Computed values

bismuth(III) oxide (Bi2O3) in Fd-3m, no. 227
functional: DD-RSH-CAM with spin-orbit coupling
calculated DD-RSH-CAM minimum direct gap minus fundamental gap: 0.12 eV

HfTi3N4 in Cmmm
functional: r²SCAN
modulus of elasticity in shear: 189 GPa
Young's modulus: 464 GPa

Nd12ScMg45 in R-3m, interstitial H
functional: r²SCAN
remark: 4f moments left out
E_b of one added H atom: 0.81 eV
volume occupied by a single inserted H atom: 0.7 Å^3
difference in total cell magnetic moment (with minus without one interstitial H atom): 0.07 Bohr magnetons

Na2 Pd1 Se4 Sn1 in I4/mcm, no. 140
functional: r²SCAN
mean atomic volume: 24.5 Å³/atom

Y2Os3Ir in R-3m, (0001) surface
functional: r²SCAN
surface energy: 2.06 J m-2

tetragonal lanthanum vanadate in I41/amd, no. 141
functional: r²SCAN
mean atomic volume: 15.2 Å³/atom
expt.: LaVO4 (P21/c): volume 13.90 Å³/atom (293 K, diffraction)

Ni6IrIn in Fm-3m
functional: r²SCAN
magnetic moment: 0.43 μ_B/atom

Fe3 Mn1 Si4 in R3, no. 146
functional: r²SCAN
magnetic moment: 0.65 μ_B/atom

Mn1 Si5 Th3 in Fdd2, no. 43
functional: r²SCAN
site magnetic moment (max.): 2.87 Bohr magnetons
saturation magnetic polarisation J_s: 0.00 T
absolute DOS spin polarization at E_F: 0.00 %
energetic preference for ferromagnetism over the lowest-lying alternative ordering: -7 meV per magnetic atom

Zr5Hg4C2N2 in P-3m1
functional: r²SCAN
density ρ: 10.15 g/cm3
E_hull (compound itself excluded from the hull): 10 meV atom⁻¹
crystal binding energy relative to isolated atoms: 5.23 eV atom⁻¹
DOS at the Fermi level: 0.36 per eV per atom

Al3 P5 Sn1 Zn1 in P1, no. 1
functional: the study of doping limits (r²SCAN, against HSE06's band edges)
p-type pinning level E_pin − E_VBM: 0.64 eV
n-type doping limit below the CBM: 0.59 eV
lower of the n-type and p-type doping limits: 0.59 eV

RhAuIn2 in P21
functional: r²SCAN
magnetic moment: 0.00 μ_B/atom